Cr2N5Nb2Ta in Imm2, #44 (at 15 GPa) was studied in DFT (r2SCAN), where its lattice constant a equals 2.997 Å, its b equals 4.217 Å, its length of lattice vector c equals 15.22 Å, its crystal density equals 9.340 g cm⁻³, its ⟨d_NN⟩ equals 2.092 Å and its minimum first-shell distance around Cr equals 2.062 Å.
Within r2SCAN+D3(BJ), F2H2Sn in C2/c, #15 (at 1 GPa) (remark: doubtful) is found to have a lattice constant a of 8.069 Å, a b of 4.267 Å, a crystal density of 4.613 g cm⁻³, a ⟨d_NN⟩ of 1.846 Å, a minimum first-shell distance around F of 2.115 Å and a distance from F to its farthest first-shell neighbor of 2.115 Å.
TiNb2AlC3 in R3m was studied in DFT (PBEsol), where its lattice constant a equals 3.118 Å, its length of lattice vector c equals 29.13 Å, its crystal density equals 6.027 g cm⁻³ and its ⟨d_NN⟩ equals 2.113 Å.
Within r2SCAN+D3(BJ), C14H22CuN4 in P-1, #2 (at 1 GPa) is found to have a lattice constant a of 7.068 Å, a b of 8.711 Å, a length of lattice vector c of 10.43 Å, a crystal density of 1.659 g cm⁻³, a ⟨d_NN⟩ of 1.135 Å and a minimum first-shell distance around C of 1.079 Å. Experimentally, C14H22CuN4 (P-1) has a = 7.916, b = 8.889, c = 10.77 Å (single crystal, 173 K, single-crystal diffraction, on the paper's own axes).